| Compound | Symmetry | System | Functional | Remark | Result | experimental value |
|---|---|---|---|---|---|---|
| TiFe$_4$Pd | F$\bar{4}$3m | - | PBEsol | doubtful | formation energy -0.19 eV per atom | - |
| Cs$_2$NaTaTeSe$_3$ | Cm | - | PBEsol | - | electron effective mass 0.88 m0 | - |
| HfZrSiP | R3m | - | HSE06 | doubtful: it includes the strain energy of another functional's geometry | formation energy -0.98 eV per atom | - |
| cubic ThO$_2$ | - | under 3 GPa | mTASK | - | calculated minimum direct band gap 6.186 eV | ThO2 (fluorite (cubic), Fm-3m) at ambient pressure: band gap 5.4 eV (single crystal, spectroscopic ellipsometry) |
| SrCuTeF | P4/nmm | uniaxial strain ε = +1.2% along [100] | r²SCAN+SOC | - | volume 20.8 Å3/atom | - |
| Ga$_2$AlSb$_2$As | Imm2 | - | PBEsol | - | density ρ 5.053 g/cm³; ⟨d$_{NN}$⟩ 2.523 Å; cell parameter a 4.226 Å; length of lattice vector b 12.66 Å; lattice parameter c 5.955 Å; average distance from the Sb site to its 4 nearest neighbors 2.638 Å | - |
| Sn$_2$GeSi | P$\bar{4}$m2 | - | GFN1-xTB (tight binding) | without LO-TO splitting | top zone-centre optical mode 339 cm-1 | - |
| LaAgOSe | P4/nmm | uniaxial strain ε = -1% along [001] | HSE06 | - | calculated minimum direct band gap 2.168 eV; E(ε) − E(0) 0.401 meV atom⁻¹; uniaxial stress (tension positive) -0.634 GPa | - |
| RbLiTlSb | R3m | - | AM05 | - | directional harmonic mean hole mass ⟨1/m$_h$*⟩⁻¹ 0.416 m0; modulus of rigidity (Hill average) 8.68 GPa; Young's modulus E in the Hill approximation 21.92 GPa; elastic modulus C$_{11}$ 36.07 GPa; elastic modulus C$_{12}$ 12.58 GPa | - |
| La$_2$Cu$_2$GeSn | P$\bar{6}$m2 | - | PBEsol | - | isotropic aggregate V$_P$ 4.359 km s⁻¹; transverse wave speed c$_T$ in a polycrystalline solid 2.474 km s⁻¹; Debye temperature from elastic constants 289.2 K | - |
| PtTiNb$_2$S$_8$ | P3m1 | - | HSE12s+SOC | - | calculated band-gap energy 0.00 eV | - |
| Cu$_2$HgSiSeS$_2$Te | Cm | uniaxial strain ε = -0.5% along [100] | r2SCAN | - | lowest zone-center optical phonon frequency (negative if imaginary) 20.85 cm-1 | - |